Simulation summary

PBEsol predicts that Sr2SiF8 (space group C2/m, No. 12) (uniaxial [001] strain of +1%) (remark: without LO-TO splitting) has a highest phonon wavenumber at q = 0 (without LO–TO splitting) of 792 cm⁻¹.

PBEsol gives PbGeTe4 (space group I422, No. 97) a calculated bandgap energy of 0.0 eV.

HSE12 predicts that β-PbO (space group Pbcm, No. 57) (biaxially strained by +1% in the (100) plane) has a calculated direct band gap of 3.576 eV. Measurements on unstrained PbO (P4/nmm) find a smallest direct gap of 2.84 eV (300 K, optical absorption).

PET-OMAD-S (machine-learned potential) predicts that Hf2WAl3 (space group R-3m) has a V/N of 17 Å^3/atom.

PBEsol predicts that HfCuAl (space group P-6m2, No. 187) (remark: without LO-TO splitting) has a highest phonon wavenumber at q = 0 (without LO–TO splitting) of 355 cm⁻¹.

BLYP predicts that Ag2CdGeS4 (space group I-4, No. 82) (remark: doubtful: it includes the strain energy of another functional's geometry) has an E_form of -0.3 eV atom⁻¹.

HSE06 gives Cs2LiAuF6 (space group I4/mmm) a calculated bandgap energy of 3.7 eV.

PET-MAD-S 1.6 (machine-learned potential) gives RbNaTeI6 (space group P312, No. 149) (remark: doubtful: it relaxed to a cell whose proportions differ from the given one's by over 8%; without LO-TO splitting) a highest phonon wavenumber at q = 0 (without LO–TO splitting) of 178 cm⁻¹.

rigid-ion Morse (force field) gives ilmenite-type ZnGeO3 (biaxially strained by -1.2% in the (0001) plane) a total energy per atom referenced to zero strain of 4.375 meV/atom and a direction-averaged in-plane stress σ_ip (positive for tension) of -6.107 GPa.

optB88-vdW predicts that Ga4C3 (space group R-3m) (+1.6% biaxial strain in the (0001) plane) has a calculated bandgap energy of 0.2 eV.

LDA gives LaIr2Ga2 (space group I4/mmm) a DOS within ~0.2 eV of E_F of 0.453 states/eV per atom.

AM05 predicts that VAl2W3 (space group P4/mmm) has a DOS within ~0.2 eV of E_F of 0.715 states/eV per atom.

rev-vdW-DF2 predicts that Sn3PbS8 (space group R-3, No. 148) (remark: doubtful: the gap is so narrow that the bands may be inverted) has an average electron effective mass of 0.62 m_e.

HSE06 gives Al3N2P (space group P3m1, No. 156) a stiffness matrix element C33 of 294.9 GPa, a stiffness matrix element C44 of 67.42 GPa, a Poisson's ratio (Hill) of 0.267, a Vickers hardness predicted by an empirical model of 12.19 GPa, an aggregate compressional wave velocity V_P of 9.306 km/s and a polycrystalline transverse sound velocity of 5.249 km/s.

HSE03+SOC predicts that AgCuZnSiS4 (space group I-4, No. 82) has a bulk modulus B_0 of 72 GPa.

PBEsol+DMFT predicts that TaPd (space group P4/nmm, No. 129) has a maximum dynamically screened moment of a d shell in the paramagnetic state of 0.015 Bohr magnetons, a max. d-shell μ_inst of 0.821 Bohr magnetons and a quasiparticle mass enhancement of 1.008.

r2SCAN gives Mo2N (space group I41/amd) a DOS within ~0.2 eV of E_F of 0.657 states/eV per atom.

HSE06 gives ordered In0.75Al0.25As0.5P0.5 (space group Pmm2, No. 25) an average distance d_avg from As to the 4 nearest atoms of 2.583 angstrom.

AM05 predicts that Mg2ZrO4 (space group Imma) has an average ε_∞ of 3.656 and a polarization-averaged long-wavelength refractive index of 1.912.

HSE06 gives BaMgAg2Au (space group Imm2, No. 44) a V/N of 26 Å^3/atom.

PBEsol gives NbRu2RhAl2 (space group P4mm, No. 99) an E_form of -0.6 eV atom⁻¹.

PBEsol gives K2TeS3 (space group Cc) (on the lattice of Ag2TeS3) a static dielectric constant κ of 17.

r2SCAN predicts that TaNbGe (space group Fmmm, No. 69) (+2% axial strain along [001] at fixed cross-section) has a calculated bandgap energy of 0.0 eV.

PBEsol gives YCuSnSeS2 (space group Cc, No. 9) a harmonic mean of the directional hole effective masses of 0.641 m_e, a Voigt–Reuss–Hill shear modulus of 27.22 GPa, an E_VRH of 67.19 GPa, a highest Gamma-point phonon wavenumber of the calculated cell of 295.8 cm⁻¹, an YCuSnS3–YCuSnSe3 mixing energy (Ama2 endmembers as reference) of -4.341 meV/atom and a Poisson's ratio (Hill) of 0.234.